DFT results

| Crystal | Symmetry | Functional | Birefringence | Refractive index | measured |
|---|---|---|---|---|---|
| Ga1 La1 Te2 | R-3m, rhombohedral | r²SCANh, of the electrons alone, at long wavelengths | 0.000 | 3.059 | - |
| ordered Mg<sub>0.5</sub>Zn<sub>0.5</sub>S | Pna2<sub>1</sub>, orthorhombic | HSEsol, of the electrons alone, at long wavelengths | 0.023 | 2.100 | - |
| CaSn(BO3)2 | R-3 | r²SCANh, of the electrons alone, at long wavelengths | 0.111 | 1.731 | size of the birefringence = 0.118 (nordenskioldine), refractive index = 1.778 (nordenskiöldine, dolomite type, at 589 nm, in the basal plane, natural mineral) |
| Dy2 O12 Se3 | Pbcn, orthorhombic | HSE06, of the electrons alone, at long wavelengths | 0.014 | 1.558 | - |
| Ba3Lu2O6 | I4/mmm | r²SCANh, of the electrons alone, at long wavelengths | 0.052 | 1.935 | - |
| ilmenite-type ZnSnO3 | R-3 | r²SCAN, of the electrons alone, at long wavelengths | 0.071 | 2.063 | - |
| Ba1 C2 Cd1 O6 | R-3, rhombohedral | r²SCANh, of the electrons alone, at long wavelengths | 0.171 | 1.657 | - |
| Na3AlAs2 | Ibam | HSEsol, of the electrons alone, at long wavelengths | 0.247 | 2.539 | - |
| Dy2 O2 Te1 | I4/mmm, tetragonal | HSE06, of the electrons alone, at long wavelengths | 0.306 | 2.485 | - |
| Ir1 Mg3 O6 | R-3, rhombohedral | HSE06, on the structure from r²SCAN, of the electrons alone, at long wavelengths | 0.075 | 2.256 | - |
| Bi14MoO24 | P1 | r²SCANh, of the electrons alone, at long wavelengths | 0.017 | 2.205 | - |
| Al1 Cd1 Sb1 Te1 | R3m, rhombohedral | r²SCAN, of the electrons alone, at long wavelengths | 0.060 | 3.008 | - |
| O3 Rb2 Zn2 | C2/m, monoclinic | r²SCAN, of the electrons alone, at long wavelengths | 0.125 | 1.873 | - |
| Li7 Nb1 O6 | R3, rhombohedral | HSE06, of the electrons alone, at long wavelengths | 0.041 | 1.801 | - |
| O1 Zn1 | F-43m, cubic | r²SCAN, of the electrons alone, at long wavelengths | 0.000 | 2.119 | O1 Zn1 (hexagonal, P63mc): size of the birefringence = 0.016 (at 589 nm); O1 Zn1 (zincite, P63mc): refractive index = 2.013 (at 589 nm) |
| I1 O4 Pr3 | Cmcm, orthorhombic | r²SCAN, of the electrons alone, at long wavelengths | 0.012 | 2.054 | - |
| Mg2CdZnO4 | I-42m | B3LYP, of the electrons alone, at long wavelengths | 0.019 | 1.837 | - |
| BaSr3Ti4O12 | P4/mmm | HSE06, of the electrons alone, at long wavelengths | 0.001 | 2.268 | - |
| Ca1 Se5 Zn4 | P3m1, trigonal | HSE06, of the electrons alone, at long wavelengths | 0.043 | 2.343 | - |
| La2 O4 Zn1 | Cmce, orthorhombic | r²SCANh, of the electrons alone, at long wavelengths | 0.120 | 2.111 | - |
| α-Ga<sub>2</sub>O<sub>3</sub> | R-3c, rhombohedral | r²SCANh, of the electrons alone, at long wavelengths | 0.029 | 1.957 | Ga2O3 (R-3c): refractive index = 2.01 (film, 269 nm, at 633 nm, spectroscopic ellipsometry) |
| ordered In<sub>0.75</sub>Ga<sub>0.25</sub>N | Cm, monoclinic | r²SCAN, of the electrons alone, at long wavelengths | 0.048 | 2.866 | - |
| O10 Sr4 Zr3 | Fmm2, orthorhombic | r²SCAN, of the electrons alone, at long wavelengths | 0.011 | 2.009 | - |
| CaCoGe2O6 | C2/c | HSE06, on the structure from r²SCAN+U, of the electrons alone, at long wavelengths | 0.040 | 1.836 | - |
| Cr8 O21 | P-1, triclinic | HSE06, on the structure from r²SCAN, of the electrons alone, at long wavelengths | 0.184 | 2.006 | - |
| Ge1 O1 | P2<sub>1</sub>2<sub>1</sub>2<sub>1</sub>, orthorhombic | HSE06, of the electrons alone, at long wavelengths | 0.258 | 2.399 | Ge1 O1 (amorphous): refractive index = 1.78 |
| Zn(IO<sub>3</sub>)<sub>2</sub>·H<sub>2</sub>O | P2<sub>1</sub>/c, monoclinic | r²SCAN0, of the electrons alone, at long wavelengths | 0.080 | 1.719 | - |
| chalcopyrite LiAlTe<sub>2</sub> | - | r²SCANh, of the electrons alone, at long wavelengths | 0.052 | 2.324 | - |
| As2 Bi24 O41 | P222, orthorhombic | r²SCAN, of the electrons alone, at long wavelengths | 0.048 | 2.345 | - |
| CuMg2InS4 | Pmn21 | HSEsol, of the electrons alone, at long wavelengths | 0.055 | 2.223 | - |
| PbTaF7 | P21/m | r²SCAN0, of the electrons alone, at long wavelengths | 0.028 | 1.627 | - |
| Li2 O9 Ti4 | C2/m, monoclinic | HSE06, of the electrons alone, at long wavelengths | 0.275 | 1.938 | - |